Simulation summary

| Compound | Space group | System | Functional | Remark | Result | measured |
|---|---|---|---|---|---|---|
| K3LiPr4Pd24O32 | Imm2 | - | DFT-HSE06 | 4f levels left out | calculated E_gap 0.38 eV | - |
| Mg3CdTe4 | I-42m | neutral cadmium vacancy, Cd-rich conditions | r2SCAN+rVV10 | - | formation energy 3.52 eV | - |
| BaIrO5 | P-1 | - | r2SCAN+rVV10 | - | incompressibility 70 GPa | - |
| tungsten ditelluride | R3m | - | r2SCAN+rVV10 | - | net spin moment 0.00 μ_B/atom | - |
| Sc6Ta3C8Br | P63/mmc | - | DFT-r2SCAN | - | formation energy from the elements -0.87 eV atom⁻¹ | - |
| TiPdPt2 | P4/mmm | (110) slab | DFT-r2SCAN | - | surface energy γ 2.27 J/m2 | - |
| Tl2InSe3 | Ibam | (100) slab | r2SCAN+rVV10 | - | surface energy γ 0.33 J/m2 | - |
| AgGaV2O7 | C2 | - | DFT-HSE06 | - | calculated minimum direct band gap 3.45 eV; D_calc 4.67 g/cc; E_hull (compound itself excluded from the hull) 11 meV per atom | - |
| Ca4ZnO5 | I4 | - | r2SCANh | without LO-TO splitting | ω_max(Γ) 460 cm-1 | - |
| t-triiron boride | I-4 | interstitial hydrogen atom | DFT-r2SCAN | in a cell of 32 atoms | binding energy for single-H insertion -0.33 eV; relaxation volume Ω_rel of an interstitial hydrogen atom 3.1 Å^3 | - |
| C15 ZrFe2 | Fd-3m | - | DFT-r2SCAN | - | D_calc 7.54 g/cc; E_hull (compound itself excluded from the hull) -82 meV per atom; cohesion energy 5.20 eV atom⁻¹; DOS(E_F) 0.60 per eV per atom | density = 7614 kg/m³ (C15 Laves, polycrystal, theoretical density from lattice constant, XRD) |
| PbCd3Si2O9 | P21/c | - | DFT-r2SCAN | - | incompressibility 127 GPa | - |
| LiMg4Be6AlH24 | Cm | - | DFT-r2SCAN | - | net spin moment 0.00 μ_B/atom | - |
| SrMn11SeS11 | Cm | - | DFT-HSE06 | - | D_calc 4.17 g/cc; E_hull (compound itself excluded from the hull) 79 meV per atom | - |
| Lu6Ge4O17 | P2/c | - | the study of doping limits (r2SCAN, against HSE06's band edges) | - | n-type doping limit below the conduction band minimum 1.17 eV; E_pin(p-type) − E_VBM 0.99 eV | - |
| Mg5Zn3Ta4O18 | P3 | - | DFT-HSE06 | - | calculated E_gap 5.43 eV | - |
| Sc2WC2 | C2/c | (10-1) slab | DFT-r2SCAN | - | surface energy γ 1.82 J/m2 | - |
| NaSbSe2 | R-3m | - | r2SCAN+rVV10 | - | formation energy from the elements -0.73 eV atom⁻¹ | - |
| magnesium | Fd-3m | - | DFT-PBEsol | - | atomic volume 23.3 A^3/atom | Mg (P63/mmc): volume = 23.24 Å³/atom (diffraction) |
| KSrSiTe3 | C2/m | - | evGW0 from r2SCAN | - | evGW0 direct band gap 3.75 eV | - |
| Mg2Sc2Sn2O9 | P-3c1 | ion: Cu, by: interstitial, directions: 1 | HSE06 (on a learned potential's structures, which DFT didn't relax again where its forces were small, with any size correction from that potential's own relaxations, and in HSE06's lattice) | - | HSE06 diffusion barrier for interstitial copper along the most favourable path 1.62 eV | - |
| NiPd5 | P4/mmm | (103) slab | DFT-r2SCAN | - | surface energy γ 1.73 J/m2 | - |
| CuZn36Se36 | P3m1 | - | DFT-r2SCAN | the magnetic order is undecided | largest atom-resolved magnetic moment 0.09 Bohr magnetons; spontaneous magnetization 0.00 T; magnitude of the spin polarisation P at the Fermi energy 48 % | - |
| Na22Ge8Se7 | P-3 | - | DFT-r2SCAN | - | D_calc 2.81 g/cc; E_hull (compound itself excluded from the hull) 48 meV per atom; cohesion energy 2.73 eV atom⁻¹ | - |